We ran PBEsol, quasi-harmonic to first order on orthorhombic Cs2Ba3GeCl4 [Immm] and found that its PBEsol coefficient of linear thermal expansion (CLTE) at room temperature, averaged over the three axes is 33.5 ×10⁻⁶ K⁻¹, its GGA-PBEsol mean Grüneisen coefficient at room temperature is 1.75 and its PBEsol temperature derivative of pressure at constant volume at room temperature is 1.93 MPa/K.

We ran r2SCAN0 on BeCO3 [Pma2] and found that its E_form is -2.09 eV/atom. In the lab, BeCO3 (phase not stated) shows a formation enthalpy of -234.6 kcal/mol, or -2.035 eV/atom (298 K).

When monoclinic CuZnO2 [C2/m] is calculated with DFT-r2SCAN, the E_form is -1.10 eV/atom.

We ran DFT-PBE on tetragonal CsBa2Cr2F11 [I4/mmm] and found that its density ρ is 4.17 g/cm^3 and its cohesive energy (E_coh) is 4.80 eV/atom.

We ran DFT-PBEsol on trigonal BiPt3Se5 [P31c] and found that its density ρ is 10.47 g/cm^3 and its density of states at the Fermi energy is 0.22 per eV per atom.

We ran DFT-PBE on tetragonal ZnScF5 [I4_1md] and found that its E_form is -3.19 eV/atom.

When orthorhombic Cr3GeC [Cmcm] (no spin) is calculated with DFT-r2SCAN, the G-modulus is 99 GPa and the elastic modulus is 259 GPa.

We ran r2SCAN+rVV10 on HgW2Se4 [P-3m1] and found that its net spin moment is 0.00 μB/atom.

We ran r2SCAN+U on rhombohedral LaMn6O12 [R-3] and found that its net spin moment is 1.11 μB/atom.

We ran DFT-HSE06 on trigonal Hf2GeO6 [P321] and found that its net spin moment is 0.00 μB/atom.

We ran DFT-r2SCAN on monoclinic CuFe2CrS5 [P2_1/c] and found that its average volume per atom is 18.9 Å³/atom.

When monoclinic FeTh2S5 [C2/c] is calculated with DFT-r2SCAN, the density ρ is 6.53 g/cm^3, the signed distance to the hull of all other phases (positive above) is 20 meV/atom and the cohesive energy (E_coh) is 5.77 eV/atom.

We ran PBE0 on rhombohedral BaHfF6 (barium hexafluorohafnate) [R-3] and found that its average volume per atom is 15.4 Å³/atom.

We ran DFT-HSE06 on triclinic Li2V3O7 [P1] and found that its E_form is -2.50 eV/atom.

When La2CoRuO6 [R-3] is calculated with r2SCAN+U, the average volume per atom is 12.4 Å³/atom.

We ran DFT-r2SCAN on C54-titanium disilicide and found that its G-modulus is 122 GPa and its elastic modulus is 287 GPa. In the lab, TiSi2 (Fddd) shows a shear modulus of 116.9 GPa (single crystal, Hill average of Nakamura's measured elastic constants) and a Young's modulus of 255.6 GPa (ceramic, 293 K, hot pressed, grain size 20-30 um).

When cubic Mn7O8 [Fm-3m] is calculated with r2SCAN+rVV10, the E_form is -1.97 eV/atom.

We ran DFT-r2SCAN on L21 ScCu2Ga and found that its net spin moment is 0.00 μB/atom.

We ran r2SCAN+rVV10 on triclinic PON (phosphorus oxynitride) [P1] and found that its net spin moment is 0.00 μB/atom.

We ran DFT-r2SCAN on tetragonal V5Ga3 [I4/mcm] and found that its average volume per atom is 14.1 Å³/atom.

When orthorhombic Fe2B3O7(OH) [Fmm2] is calculated with r2SCAN+U, the E_form is -2.10 eV/atom.

When gadolinium aluminate perovskite is calculated with r2SCAN+rVV10, the E_form is -3.66 eV/atom. As measured, GdAlO3 (Pnma) has a formation enthalpy of -3.7001 eV/atom (perovskite, 298 K).

We ran DFT-r2SCAN on orthorhombic NbBeSi [Pnma] and found that its compression modulus is 178 GPa.

When LaGdAl2O6 [Pmn21] is calculated with DFT-r2SCAN, the maximum on-site magnetic moment is 6.88 Bohr magnetons, the saturation magnetization is 0.77 T and the min(E_non-FM) − EFM is 0.0 meV per magnetic atom.

We ran DFT-PBE on hexagonal Zr2Re3Os [P6_3/mmc] and found that its compression modulus is 255 GPa.

When CaMnO2Cl [Cmcm] is calculated with r2SCAN+U, the E_form is -2.51 eV/atom.

We ran r2SCAN+U on SrLaCr2O6 [P1] and found that its average volume per atom is 11.4 Å³/atom.

We ran DFT-r2SCAN on tetragonal LaNiRuP2 [I-4m2] and found that its density ρ is 7.00 g/cm^3, its signed distance to the hull of all other phases (positive above) is 67 meV/atom, its cohesive energy (E_coh) is 5.38 eV/atom and its density of states at the Fermi energy is 0.67 per eV per atom.

When Lu3YTeSe5 [P1] is calculated with optB86b-vdW, the average volume per atom is 27.9 Å³/atom.

We ran r2SCAN with independent particles and HSE06's gap, where absorption reaches 1 per μm on cubic BaSbO3 [Fm-3m] (gap: HSE06, wavelength: 589, thickness: 500) (remark: by direct transitions alone, 1.23 eV above the indirect gap) and found that its photon energy at which the absorption coefficient reaches 1 μm⁻¹ is 2.70 eV.

When rhombohedral Ra2FeRuO6 [R-3m] is calculated with r2SCAN+U, the density ρ is 8.21 g/cm^3 and the signed distance to the hull of all other phases (positive above) is -39 meV/atom.

When RbIO4 [I41/a] is calculated with DFT-r2SCAN, the E_form is -0.79 eV/atom.